Calculated properties

When tetragonal CdBe4Te5 [I-4m2] is calculated with r2SCAN+rVV10, the calculated energy gap is 2.1 eV.
We ran r2SCAN+rVV10 on orthorhombic Li3AgGe [Cmcm] and found that its calculated energy gap is 0.0 eV.
We ran r2SCAN+D4 on trigonal Bi2Ge2S5 [P-3m1] and found that its calculated energy gap is 0.8 eV.
When Ba3MgTa2O9 [P-3m1] is calculated with HSE, the calculated energy gap is 4.9 eV.
When AsSe2 [P21] is calculated with DD-RSH-CAM with spin-orbit coupling, the calculated energy gap is 1.4 eV.
When trigonal Nb3SBr6Cl [P3m1] is calculated with HSE, the calculated energy gap is 1.6 eV.
When tetragonal SrS2 [I4/mcm] is calculated with r²SCAN, the calculated energy gap is 1.7 eV. As measured, SrS2 (C2/c) has a band gap of 2.47 eV (nanostructure, diffuse reflectance).
We ran r²SCAN on tetragonal TiPt5P [P4/mmm] and found that its calculated energy gap is 0.0 eV.
We ran TASK on orthorhombic LiH2PO3 [Pna21] and found that its calculated energy gap is 9.5 eV.
We ran HSE on monoclinic SbAsSe3 [P21/c] and found that its calculated energy gap is 1.8 eV.
We ran HSE on monoclinic Tl2HfTe3 [P21/m] and found that its calculated energy gap is 0.5 eV.
When monoclinic W3Sb2O12 [P21/c] is calculated with HSE, the calculated energy gap is 4.2 eV.